First-principles data

Within r²SCAN, Hg_Ga in chalcopyrite CuGaSe2 in I-42d, no. 122 (1 of 8 replaced) is found to have an a of 5.610 Å, a c-axis lattice parameter of 11.26 Å, a doped-site bond distance d_avg, averaged over the 4 nearest neighbours of 2.624 Å and a relative change in volume per atom of 1.464 %.
Within r²SCAN, Br_I in a sheet of CaTlTeI (1 of 9 replaced) is found to have an a of 4.517 Å, a vertical distance between the top and bottom atoms of 5.526 Å, a doped-site bond distance d_avg, averaged over the 3 nearest neighbours of 2.926 Å and a relative change in area per atom of -0.507 %.
Hf_Ta in Ca2Ta2O7 in C2/m, no. 12 (1 of 6 replaced) was studied in HSE, where its a equals 6.720 Å, its cell length b equals 9.749 Å, its c-axis lattice parameter equals 5.571 Å, its doped-site bond distance d_avg, averaged over the 4 nearest neighbours equals 1.974 Å and its relative change in volume per atom equals 1.284 %.
Within HSE, Zn_Si (site 1 of 3) in orthorhombic BaSi2 in Pnma, no. 62 (1 of 32 replaced) is found to have an a of 8.943 Å, a cell length b of 6.762 Å, a c-axis lattice parameter of 11.56 Å, a doped-site bond distance d_avg, averaged over the 3 nearest neighbours of 2.750 Å and a relative change in volume per atom of -0.004 %.
Sb_Cd (site 2 of 2) in ordered Cd0.6Hg0.4S0.8Se0.2 in F222, no. 22 (1 of 9 replaced) was studied in r²SCAN, where its a equals 6.037 Å, its cell length b equals 6.050 Å, its c-axis lattice parameter equals 29.43 Å, its doped-site bond distance d_avg, averaged over the 4 nearest neighbours equals 2.644 Å and its relative change in volume per atom equals 2.091 %.
Within r²SCAN, SrAuSi in P3m1, no. 156 is found to have an a of 4.283 Å and a c-axis lattice parameter of 4.634 Å.
Within r²SCAN, KIn2ClBr2 in I4/mmm, no. 139 is found to have an a of 4.618 Å and a c-axis lattice parameter of 19.68 Å.
Within GGA-PBEsol, CsPrS2 in P63/mmc, no. 194 is found to have an a of 4.178 Å and a c-axis lattice parameter of 15.81 Å. When it is measured, a = 4.237 Å.
Within r²SCAN, Zr_Ta (site 3 of 4) in Ta2WAlC2 in P3m1, no. 156 (1 of 16 replaced) is found to have an a of 3.083 Å, a c-axis lattice parameter of 19.01 Å, a doped-site bond distance d_avg, averaged over the 3 nearest neighbours of 2.257 Å and a relative change in volume per atom of 0.697 %.
Co substituting for Ru in SrRu2GeP in I4mm (1 in 10) was studied in r²SCAN, where its a equals 4.139 Å, its c-axis lattice parameter equals 10.68 Å, its doped-site bond distance d_avg, averaged over the 4 nearest neighbours equals 2.319 Å and its relative change in volume per atom equals -0.899 %.
Nb4Ni in Fmmm, no. 69 was studied in r²SCAN, where its a equals 3.412 Å, its cell length b equals 4.319 Å, its c-axis lattice parameter equals 22.28 Å, its volumetric mass density equals 8.706 g/cm³, its mean distance to the closest neighbouring atom equals 2.651 Å and its shortest interatomic distance equals 2.584 Å.
Mo substituting for V (site 2 of 3) in V5S8 in C2/m (1 in 10) was studied in r²SCAN (remark: doubtful), where its a equals 11.41 Å, its cell length b equals 6.762 Å, its c-axis lattice parameter equals 8.018 Å and its doped-site bond distance d_avg, averaged over the 9 nearest neighbours equals 2.583 Å.
Within r²SCAN, Hf7Nb12Mo2W7C21 in R3, no. 146 (two widely spaced dopants) is found to have an a of 8.300 Å, a c-axis lattice parameter of 30.49 Å and a shortest Mo···Mo pair distance d_min of 6.803 Å.
Within r²SCAN, Co4Cu in P-6m2 is found to have an a of 2.471 Å and a c-axis lattice parameter of 20.50 Å.
TaNb2W5 in Cmcm, no. 63 was studied in r²SCAN, where its a equals 6.419 Å, its cell length b equals 12.86 Å, its c-axis lattice parameter equals 6.425 Å, its volumetric mass density equals 16.10 g/cm³, its mean distance to the closest neighbouring atom equals 2.774 Å and its average nearest-neighbor distance around Ta (CN = 8) equals 2.796 Å.
Within r²SCAN, Nb5W2 in I4/mmm, no. 139 is found to have an a of 3.241 Å and a c-axis lattice parameter of 23.04 Å.